First-principles data

LaOs2Si2 (I4/mmm) | r2SCAN+rVV10 | volume 17.8 Å³/atom
LuGaNb$_2$O$_8$ (lutetium gallium niobium oxide) (Cm) | DFT-PBEsol | volume 13.6 Å³/atom
intermetallic TiPtCu$_2$ (Cmcm) | SOGGA11 | volume 14.3 Å³/atom
NaCl-type WN | DFT-PBEsol | volume 10.1 Å³/atom; vs lab value: WN (P-6m2): volume 10.23 Å³/atom (diffraction)
Cs$_2$CaCl$_2$I$_2$ (I4/mmm) | PET-OMat-S (machine-learned potential) | volume 42.7 Å³/atom
GaAl$_6$As$_7$ (gallium aluminum arsenide) (I-4m2) | PET-OMat-S (machine-learned potential) | volume 23.6 Å³/atom
GaAlB$_3$N$_5$ (R3m), 10 GPa | DFT-r2SCAN | volume 7.6 Å³/atom
Al2B3As3Sb2 (Imm2), at 4 GPa | DFT-r2SCAN | volume 18.4 Å³/atom